With PBE, we obtain for Al2Ru (I4/mmm) (-1.5% uniaxial strain along [100]) a lattice constant c of 8.513 Å, a density of 6.145 g/cm³, a mean distance to the nearest neighbour of 2.600 Å, a shortest distance from Ru to its first shell of neighbours of 2.600 Å, a longest distance from Ru to its first shell of neighbours of 3.168 Å and a mean transverse strain of 0.437 %. Measurements on unstrained Al2Ru (Fddd) find a density of 6.206 g/cm³ (X-ray).
Calculations on ScYCl6 (R3) with PET-OMat-S+D3(BJ) (machine-learned potential) yield a formation energy of -2.51 eV per atom.
With r2SCAN, we obtain for Pb3SnSe2Te2 (C2/m) a formation energy of -0.51 eV per atom.
With r2SCAN, we obtain for Y2SeTe2 (P-6m2) a hole mass (harmonic mean over directions) of 0.248 m_e.
Calculations on TiMo2CrB4 (Amm2) with PET-OMat-S (machine-learned potential) yield a formation energy of -0.63 eV per atom.
Calculations on Ti2ScRbO6 (I-42m) with MACE-MPA-0 (machine-learned potential) yield a formation energy of -2.91 eV per atom.
With PBEsol, we obtain for TaCr3CN3 (P3m1) (-0.8% uniaxial strain along [0001]) (remark: without LO-TO splitting) a highest zone-center phonon frequency of 758 cm⁻¹.
With SevenNet-l3i5 (machine-learned potential), we obtain for δ′-Ti2N (I4_1/amd) a formation energy of -1.36 eV per atom. Experimentally, Ti2N (P42/mnm) has a formation enthalpy of -397.4 kJ/mol (handbook value quoted as experimental).
Calculations on VTi3Si4 (Pmmm) (+2.4% uniaxial strain along [100]) with PBE yield a density of states within about 0.2 eV of the Fermi level of 0.671 states/eV per atom.
Calculations on HgBe3O4 (I-42m) with PBE yield a bulk modulus of 164 GPa.
Calculations on SnScSe2I (I-4m2) with revPBE yield a calculated band gap of 0.81 eV.
Calculations on tetragonal WMgSr2O6 (-0.5% uniaxial strain along [001]) with PBE (remark: doubtful) yield a hole mass (harmonic mean over directions) of 1.861 m_e.
With PBE+U, we obtain for Cr3BaO7 (Pmmn) a calculated gap between filled and empty bands at the mesh's k-points, which can be wider than the band gap (0 if under 0.1 eV) of 0.15 eV.
With rev-vdW-DF2, we obtain for Zn2Si2S3Te3 (C2/m) a calculated band gap of 0.00 eV.
Calculations on WMo2GeSi5 (Cm) (-3.6% uniaxial strain along [010]) with r2SCAN yield a volume of 13.3 Å³ per atom.
Calculations on Co2RhRu (C2/m) (-1% biaxial strain in the (100) plane) with PBE yield a longest distance from Rh to its first shell of neighbours of 2.604 Å and a strain normal to the (100) plane of 0.485 %.
With PBEsol, we obtain for Si4GeSn3 (Cmm2) (+1.6% biaxial strain in the (001) plane, other dimensions held) a density of states within about 0.2 eV of the Fermi level of 0.034 states/eV per atom, an energy relative to the unstrained cell of 5.466 meV/atom and a mean in-plane stress, positive in tension of 2.227 GPa.
Calculations on xenotime-type LuPO4 with PBEsol (remark: without LO-TO splitting) yield a highest zone-center phonon frequency of 1041 cm⁻¹. In experiments on it, the highest zone-centre phonon is 1069 cm⁻¹ (single crystal, polarized micro-Raman at room temperature).
With r2SCAN+rVV10, we obtain for TaPtS4 (C2/m) (at 1 GPa) a density of states within about 0.2 eV of the Fermi level of 0.539 states/eV per atom.
Calculations on MoTa3 (P4/mmm) with PBEsol yield a density of states within about 0.2 eV of the Fermi level of 1.093 states/eV per atom.
Calculations on wurtzite BAs (P63mc) with GW (G₀W₀@PBE) yield a calculated band gap of 1.72 eV. Experiment gives BAs (F-43m) a band gap of 1.8 eV (approximate value).
With PBEsol, we obtain for AlAu2In3Sb6 (C222) a volume of 31.5 Å³ per atom.
Calculations on Zr3Si3N8 (P-6) with PBE (remark: without LO-TO splitting) yield a highest zone-center phonon frequency of 932 cm⁻¹.
With PBE, we obtain for Co2Cu2AsSb (P4mm) a density of 8.389 g/cm³, a mean distance to the nearest neighbour of 2.478 Å, a lattice constant a of 3.865 Å, a lattice constant c of 5.853 Å and a mean distance from the Co site to its 12 nearest neighbours of 2.606 Å.
Calculations on AlGa2ScO6 (R3) with GW (G₀W₀@PBEsol) yield a calculated band gap of 5.67 eV.
Calculations on WMo2N3 (P-3m1) with optB88-vdW (remark: doubtful: it includes the strain energy of another functional's geometry) yield a formation energy of -0.70 eV per atom.
With B3LYP, we obtain for K2ClBr (P4/mmm) a calculated smallest direct gap of 6.115 eV.
Calculations on Li2HfMoO6 (R3) (+1.6% biaxial strain in the (0001) plane) with PBEsol yield a strain normal to the (0001) plane of -0.286 %.
With PET-MAD-S 1.6 (machine-learned potential), we obtain for Nb4LiNa3O12 (C2) (+1.5% biaxial strain in the (001) plane) a volume of 13.7 Å³ per atom.
With r2SCAN, we obtain for a sheet of TaPtS3Se (+2% biaxial strain in its plane) a density of states within about 0.2 eV of the Fermi level of 0.628 states/eV per atom.
Calculations on ZrGeO4 (P-4m2) with LDA yield a formation energy of -2.68 eV per atom.
Calculations on SnZnO2 (P21/m) with PBE+D3(BJ) yield a formation energy of -1.22 eV per atom.